* AgCuPt in F-43m: PET-OMat-S (machine-learned potential) volume 17 Å^3/atom
* Ta3NbC4 in Cmmm: r²SCAN volume 11 Å^3/atom
* Ag3In in P-3m1: r²SCAN volume 19 Å^3/atom; vs measured: Ag3In (Pm-3m): volume = 17.79 Å³/atom (diffraction)
* L12 Pt3Zn in Pm-3m: PBE volume 15 Å^3/atom; vs measured: volume = 14.75 Å³/atom (diffraction)
* Au3Pb in Pm-3m: PET-OMAD-S (machine-learned potential) volume 20 Å^3/atom
* Al3As2Sb in I-4m2: PET-OMAD-S (machine-learned potential) volume 25 Å^3/atom
* TaInS2 in P-6m2: PBE volume 21 Å^3/atom
* tetragonal lanthanum dicarbide, uniaxially strained by +2% along [110]: PBEsol volume 17 Å^3/atom; vs measured: unstrained LaC2 (I4/mmm): volume = 16.95 Å³/atom (diffraction)
* CaMg2As2 in P-3m1: PET-MAD-S 1.6 (machine-learned potential) volume 23 Å^3/atom; vs measured: volume = 23.26 Å³/atom (diffraction)
* rock-salt zinc oxide in Fm-3m: PET-MAD-S 1.6+D3(BJ) (machine-learned potential) volume 10 Å^3/atom; vs measured: ZnO (P63mc): volume = 11.90 Å³/atom (298 K, diffraction)
* LiAuSn in P63/mmc: r2SCAN+rVV10 volume 19 Å^3/atom; vs measured: volume = 19.01 Å³/atom (diffraction)
* KSnP in P63mc: PET-OMAD-S+D3(BJ) (machine-learned potential) volume 27 Å^3/atom